{"formula": "Cu3Co", "sg": "Fm-3m", "xc": "GGA-PBE", "lattice parameter along the a axis [Å]": 5.737, "mass density [g/cc]": 8.781, "avg. NN distance rNN [Å]": 2.484}
{"formula": "TiHf4CN4", "sg": "R3m", "xc": "GGA-PBE", "lattice parameter along the a axis [Å]": 3.192, "c-axis length [Å]": 38.92, "mass density [g/cc]": 12.04, "avg. NN distance rNN [Å]": 2.235, "shortest Hf nearest-neighbour distance [Å]": 2.216, "longest center-to-vertex distance in the Hf coordination polyhedron [Å]": 2.318}
{"formula": "CuW", "sg": "P4/mmm", "xc": "GGA-PBEsol", "lattice parameter along the a axis [Å]": 2.618, "c-axis length [Å]": 3.966, "mass density [g/cc]": 15.11, "avg. NN distance rNN [Å]": 2.618, "shortest Cu nearest-neighbour distance [Å]": 2.618, "longest center-to-vertex distance in the Cu coordination polyhedron [Å]": 2.713}
{"formula": "Ga2AlAs3", "sg": "Imm2", "xc": "GGA-PBEsol", "lattice parameter along the a axis [Å]": 4.011, "unit-cell edge length b [Å]": 12.03, "c-axis length [Å]": 5.665, "mass density [g/cc]": 4.755, "avg. NN distance rNN [Å]": 2.452, "shortest As nearest-neighbour distance [Å]": 2.451}
{"formula": "ordered Ge0.5Si0.5O2", "sg": "Cmmm", "case": "at a pressure of 8 GPa", "xc": "GGA-PBE", "lattice parameter along the a axis [Å]": 6.050, "unit-cell edge length b [Å]": 6.117, "c-axis length [Å]": 2.785, "mass density [g/cc]": 5.307, "avg. NN distance rNN [Å]": 1.805, "shortest Si nearest-neighbour distance [Å]": 1.791}
{"formula": "Ta3Ti3C4Si2", "sg": "P3m1", "case": "ε_biax = +0.8% in the (0001) plane", "xc": "GGA-PBE", "lattice parameter along the a axis [Å]": 3.153, "c-axis length [Å]": 17.66, "mass density [g/cc]": 8.636, "avg. NN distance rNN [Å]": 2.249, "shortest Ta nearest-neighbour distance [Å]": 2.175, "longest center-to-vertex distance in the Ta coordination polyhedron [Å]": 2.245}
{"formula": "NbCrPrO6", "sg": "C2", "xc": "PBE+U", "lattice parameter along the a axis [Å]": 11.20, "unit-cell edge length b [Å]": 8.834, "c-axis length [Å]": 5.262, "β (conventional cell) [°]": 115.3}
{"formula": "MnCrO4", "sg": "Cmmm", "case": "uniaxial strain ε = -1.5% along [100]", "xc": "GGA-PBEsol", "lattice parameter along the a axis [Å]": 6.114, "unit-cell edge length b [Å]": 6.209, "c-axis length [Å]": 2.869, "mass density [g/cc]": 5.212, "avg. NN distance rNN [Å]": 1.867, "shortest O nearest-neighbour distance [Å]": 1.859}
{"formula": "VSi", "sg": "Cmmm", "xc": "GGA-PBE", "lattice parameter along the a axis [Å]": 3.288, "unit-cell edge length b [Å]": 4.260, "c-axis length [Å]": 3.736, "mass density [g/cc]": 5.015, "avg. NN distance rNN [Å]": 2.488, "min. NN distance for V [Å]": 2.488}
{"formula": "Cu2PdAuCe4", "sg": "Pmmm", "case": "at a pressure of 2 GPa", "xc": "GGA-PBE", "lattice parameter along the a axis [Å]": 4.148, "unit-cell edge length b [Å]": 6.356, "c-axis length [Å]": 6.347, "mass density [g/cc]": 9.833, "avg. NN distance rNN [Å]": 2.948, "shortest Pd nearest-neighbour distance [Å]": 3.095}
{"formula": "AlTiBi2O6", "sg": "Amm2", "xc": "GGA-PBEsol", "lattice parameter along the a axis [Å]": 7.726, "unit-cell edge length b [Å]": 5.479, "c-axis length [Å]": 5.593, "mass density [g/cc]": 8.260, "avg. NN distance rNN [Å]": 1.958, "shortest O nearest-neighbour distance [Å]": 1.871}
{"formula": "Tl2MnSiO5", "sg": "P4/nmm", "xc": "PBE+U", "lattice parameter along the a axis [Å]": 6.933, "c-axis length [Å]": 5.464}
{"formula": "12R-PbI2", "sg": "R-3m", "experiment": "a = 4.557, c = 41.874 Å (diffraction); PbI2 (P-3m1): density 6.2 g/cm³ (300 K)", "xc": "rVV10", "lattice parameter along the a axis [Å]": 4.605, "c-axis length [Å]": 41.95, "mass density [g/cc]": 5.962, "avg. NN distance rNN [Å]": 3.279}
{"formula": "CoMnP", "sg": "Pnma", "case": "ε_biax = -1% in the (100) plane", "experiment": "CoMnP (Pnma): a = 5.947, b = 3.504, c = 6.726 Å (diffraction, on the paper's own axes)", "xc": "GGA-PBEsol", "lattice parameter along the a axis [Å]": 5.828, "unit-cell edge length b [Å]": 3.378, "c-axis length [Å]": 6.526, "mass density [g/cc]": 7.488, "avg. NN distance rNN [Å]": 2.216, "shortest P nearest-neighbour distance [Å]": 2.141}
{"formula": "Ir4EuP4", "sg": "P42/nmc", "xc": "PBE+U", "lattice parameter along the a axis [Å]": 6.166, "c-axis length [Å]": 7.648}
{"formula": "GaSnS2", "sg": "R-3m", "case": "at 7.5 GPa", "xc": "GGA-PBE", "lattice parameter along the a axis [Å]": 3.750, "c-axis length [Å]": 19.15, "mass density [g/cc]": 5.395, "avg. NN distance rNN [Å]": 2.645, "average of the 6 shortest interatomic distances from the S site [Å]": 2.693}
{"formula": "WTa2CN2", "sg": "Pm", "xc": "r2SCAN meta-GGA", "lattice parameter along the a axis [Å]": 5.173, "unit-cell edge length b [Å]": 2.891, "c-axis length [Å]": 5.236, "mass density [g/cc]": 14.27, "avg. NN distance rNN [Å]": 2.079, "β (conventional cell) [°]": 119.5}
{"formula": "SnCoHf", "sg": "P-62c", "experiment": "a = 7.131, c = 7.054 Å (single crystal, single-crystal X-ray diffraction)", "xc": "GGA-PBE", "lattice parameter along the a axis [Å]": 7.113, "c-axis length [Å]": 7.146}
{"formula": "Ni4Pd2Pt3Fe3", "sg": "Pmm2", "xc": "GGA-PBE", "lattice parameter along the a axis [Å]": 3.758, "unit-cell edge length b [Å]": 3.781, "c-axis length [Å]": 11.19, "mass density [g/cc]": 12.54, "avg. NN distance rNN [Å]": 2.580, "shortest Fe nearest-neighbour distance [Å]": 2.482}
{"formula": "ordered AlP0.5As0.5", "sg": "P3m1", "xc": "DFT-LDA", "lattice parameter along the a axis [Å]": 3.911, "c-axis length [Å]": 19.15, "mass density [g/cc]": 3.139, "avg. NN distance rNN [Å]": 2.381, "shortest P nearest-neighbour distance [Å]": 2.354, "longest center-to-vertex distance in the P coordination polyhedron [Å]": 2.379}
{"formula": "W3NbS7Se", "sg": "Pm", "xc": "PBE+D3(BJ)", "lattice parameter along the a axis [Å]": 5.558, "unit-cell edge length b [Å]": 3.206, "c-axis length [Å]": 12.06, "mass density [g/cc]": 7.322, "avg. NN distance rNN [Å]": 2.422, "β (conventional cell) [°]": 90.05}
{"formula": "ordered Y3Sc0.5In0.5N4", "sg": "R-3m", "case": "ε_biax = -1% in the (10-10) plane", "xc": "GGA-PBEsol", "lattice parameter along the a axis [Å]": 3.401, "c-axis length [Å]": 65.08, "mass density [g/cc]": 6.202, "avg. NN distance rNN [Å]": 2.363, "shortest Y nearest-neighbour distance [Å]": 2.356, "longest center-to-vertex distance in the Y coordination polyhedron [Å]": 2.423}
{"formula": "Th2AsN2", "sg": "I4/mmm", "case": "at a pressure of 2 GPa", "xc": "r2SCAN meta-GGA", "lattice parameter along the a axis [Å]": 3.973, "c-axis length [Å]": 13.01, "mass density [g/cc]": 9.168, "avg. NN distance rNN [Å]": 2.550, "average of the 20 shortest interatomic distances from the As site [Å]": 3.713}
{"formula": "Ni4CoFe5", "sg": "P2/m", "case": "ε_biax = -0.5% in the (001) plane", "xc": "GGA-PBEsol", "lattice parameter along the a axis [Å]": 4.292, "unit-cell edge length b [Å]": 2.448, "c-axis length [Å]": 10.26, "mass density [g/cc]": 8.924, "avg. NN distance rNN [Å]": 2.448, "shortest Ni nearest-neighbour distance [Å]": 2.448}
{"formula": "Ge4SSe2Te", "sg": "Pm", "xc": "rev-vdW-DF2", "lattice parameter along the a axis [Å]": 4.450, "unit-cell edge length b [Å]": 3.919, "c-axis length [Å]": 11.07, "mass density [g/cc]": 5.230, "avg. NN distance rNN [Å]": 2.560, "β (conventional cell) [°]": 90.65}
{"formula": "inverse perovskite PbCa3O", "case": "at a pressure of 2 GPa", "experiment": "PbCa3O (Pm-3m) at ambient pressure: a = 4.85 Å (single crystal, 295 K, single-crystal X-ray diffraction)", "xc": "GGA-PBEsol", "lattice parameter along the a axis [Å]": 4.753, "mass density [g/cc]": 5.310, "avg. NN distance rNN [Å]": 2.574, "shortest O nearest-neighbour distance [Å]": 2.377, "longest center-to-vertex distance in the O coordination polyhedron [Å]": 2.377, "relative change in volume ΔV/V0 [%]": -3.197}
{"formula": "MnCoMg2O5", "sg": "Ima2", "xc": "PBE+U", "lattice parameter along the a axis [Å]": 13.85, "unit-cell edge length b [Å]": 5.230, "c-axis length [Å]": 5.271}
{"formula": "SiO2", "sg": "Cmce", "case": "uniaxial strain ε = +1% along [010]", "experiment": "unstrained SiO2 (phase not stated): density 2.65 g/cm³ (crystalline)", "xc": "GGA-PBEsol", "lattice parameter along the a axis [Å]": 9.069, "unit-cell edge length b [Å]": 10.30, "c-axis length [Å]": 9.009, "mass density [g/cc]": 1.896, "avg. NN distance rNN [Å]": 1.612, "shortest O nearest-neighbour distance [Å]": 1.610}
{"formula": "MoTaC2", "sg": "P4/mmm", "xc": "GGA-PBE", "lattice parameter along the a axis [Å]": 3.130, "c-axis length [Å]": 4.427, "mass density [g/cc]": 11.52, "avg. NN distance rNN [Å]": 2.213}
{"formula": "TiHfPbSrO6", "sg": "Pmm2", "xc": "GGA-PBEsol", "lattice parameter along the a axis [Å]": 5.619, "unit-cell edge length b [Å]": 5.642, "c-axis length [Å]": 4.146, "mass density [g/cc]": 7.798, "avg. NN distance rNN [Å]": 2.057, "shortest Sr nearest-neighbour distance [Å]": 2.633}
{"formula": "NbLaBa2O6", "sg": "C2/m", "xc": "GGA-PBEsol", "lattice parameter along the a axis [Å]": 10.46, "unit-cell edge length b [Å]": 6.048, "c-axis length [Å]": 6.141, "mass density [g/cc]": 6.295, "avg. NN distance rNN [Å]": 2.171, "β (conventional cell) [°]": 125.1}
{"formula": "TiZrLaKO6", "sg": "P2/m", "case": "at a pressure of 1.5 GPa", "xc": "GGA-PBE", "lattice parameter along the a axis [Å]": 5.598, "unit-cell edge length b [Å]": 4.057, "c-axis length [Å]": 5.789, "mass density [g/cc]": 5.218, "avg. NN distance rNN [Å]": 2.128, "shortest Zr nearest-neighbour distance [Å]": 2.029}